Calculated properties

formula  symmetry  theory  average volume per atom [A^3/atom]  lab value
germanium oxide  P-31m  r2SCAN+rVV10  16.1  GeO2 (P42/mnm): volume = 9.20 Å³/atom (diffraction)
Cd8Ag5Pd3  Pm-3m  DFT (r2SCAN)  18.0  -
NaBaInAs2  Cmc21  hybrid DFT (HSE06)  27.9  -
PbTl2SiS4  Cm  r2SCAN+rVV10  25.2  -
LaBeSiH  P4/nmm  DFT (r2SCAN)  15.7  -
ThTeO5  Immm  DFT (r2SCAN)  14.9  -
CsSeO2F  P2_1/m  r2SCAN+rVV10  21.8  -
AlScRb2As4  P4_2/m  r2SCAN+rVV10  29.1  -